{"formula": "Ba2TiVO6", "sg": "P4/mmm", "xc": "SevenNet-l3i5 (machine-learned potential)", "remark": "without LO-TO splitting", "highest zone-center phonon [cm-1]": 524}
{"formula": "SiGe", "sg": "P3m1", "case": "at 2 GPa", "xc": "GFN1-xTB (tight binding)", "volume [Å³/atom]": 23}
{"formula": "cubic antiperovskite SnSr₃O", "experimental value": "a = 5.138 Å (cubic antiperovskite, X-ray diffraction), density = 4.78 g/cm³ (perovskite type)", "xc": "PBE", "lattice constant a [Å]": 5.179, "density [g/cm³]": 4.752, "mean distance to the nearest neighbour [Å]": 2.804, "shortest distance from Sr to its first shell of neighbours [Å]": 2.590, "longest distance from Sr to its first shell of neighbours [Å]": 2.590}
{"formula": "NbTaAgLiO₆", "sg": "#146", "case": "+2% uniaxial strain along [1-100]", "xc": "r2SCAN", "remark": "doubtful", "hole mass (harmonic mean over directions) [m_e]": 1.823}
{"formula": "AlVTe4", "case": "sheet, +1.6% biaxial strain in its plane", "xc": "PBE", "magnetic moment [μB/atom]": 0.2}
{"formula": "Sr₂TlAsCl₂", "sg": "#187", "xc": "revPBE", "volume [Å³/atom]": 36}
{"formula": "GeSi₃O₈", "sg": "#12", "xc": "r2SCAN", "lowest optical phonon at the zone centre (negative if imaginary) [cm⁻¹]": 215.5, "mean electronic relative permittivity": 3.427, "long-wavelength refractive index (mean over directions)": 1.851}
{"formula": "Mo₃WN₄", "sg": "#164", "xc": "PET-OMAD-S (machine-learned potential)", "bulk modulus [GPa]": 352}
{"formula": "CuIrW₂", "sg": "#25", "xc": "PBE", "density [g/cm³]": 17.63, "mean distance to the nearest neighbour [Å]": 2.717, "lattice constant a [Å]": 2.750, "lattice constant b [Å]": 4.422, "lattice constant c [Å]": 4.828, "mean distance from the Cu site to its 12 nearest neighbours [Å]": 2.741}
{"formula": "YSc3O6", "sg": "R3", "case": "+0.8% uniaxial strain along [0001]", "xc": "SevenNet-0+D3(BJ) (machine-learned potential)", "energy relative to the unstrained cell [meV/atom]": 0.381, "uniaxial stress, positive in tension [GPa]": 1.164}
{"formula": "GeO₂ (germania)", "sg": "#181", "experimental value": "GeO2 (rutile, P42/mnm): band gap = 4.68 eV (10 K, optical absorption)", "xc": "HSE06@PBE", "calculated smallest direct gap [eV]": 5.197}
{"formula": "Co₄NbTa", "sg": "#187", "case": "spins ferromagnetic", "xc": "PBEsol", "formation energy [eV/atom]": -0.2}
{"formula": "rock-salt cesium hydride", "experimental value": "band gap = 4.4 eV (at zero pressure)", "xc": "HSE06@PBE", "calculated band gap [eV]": 3.2}
{"formula": "W₃Nb", "sg": "#221", "xc": "r2SCAN", "density of states within about 0.2 eV of the Fermi level [states/eV per atom]": 1.381, "mean Fermi velocity [10⁵ m/s]": 3.531}
{"formula": "EuGe2-type barium disilicide", "case": "+1.5% shear strain between [11-20] and [0001]", "experimental value": "BaSi2 (orthorhombic, Pnma): highest zone-centre phonon = 486 cm⁻¹ (film, Raman microscopy)", "xc": "MACE-MPA-0 (machine-learned potential)", "remark": "without LO-TO splitting", "highest zone-center phonon [cm-1]": 349}
{"formula": "In4AlAs5", "sg": "R3m", "xc": "PBE", "formation energy [eV/atom]": -0.3}
{"formula": "TiZrBa₂O₆", "sg": "#225", "case": "+1% uniaxial strain along [001]", "experimental value": "unstrained TiZrBa2O6 (alloy, Pm-3m): band gap = 3.3 eV (diffuse reflectance)", "xc": "GW (G0W0@PBE)", "calculated band gap [eV]": 3.9}
{"formula": "GaInZnTe₄", "sg": "#5", "xc": "PET-OMat-S (machine-learned potential)", "formation energy [eV/atom]": -0.4}
{"formula": "AlNbTiC", "sg": "#187", "case": "+1% biaxial strain in the (0001) plane", "xc": "TPSS", "density of states within about 0.2 eV of the Fermi level [states/eV per atom]": 0.348, "energy relative to the unstrained cell [meV/atom]": 2.700, "mean in-plane stress, positive in tension [GPa]": 3.357}
{"formula": "chalcopyrite cadmium germanium arsenide", "experimental value": "formation enthalpy = -0.168 eV/atom", "xc": "optB88-vdW", "formation energy [eV/atom]": -0.1}
{"formula": "NiPt₂Fe", "sg": "#123", "case": "+2.25% shear strain between [100] and [001]", "xc": "PBE", "magnetic moment [μB/atom]": 1.2}
{"formula": "PtP₂ (platinum diphosphide)", "sg": "#15", "xc": "SevenNet-l3i5 (machine-learned potential)", "lowest optical phonon at the zone centre (negative if imaginary) [cm⁻¹]": 83.60}
{"formula": "SnGeO₄", "sg": "#65", "case": "+1.8% shear strain between [001] and [010]", "xc": "GW (G0W0@PBE)", "calculated smallest direct gap [eV]": 2.640}
{"formula": "NiAgFe₆", "sg": "#187", "xc": "MACE-MPA-0 (machine-learned potential)", "volume [Å³/atom]": 13}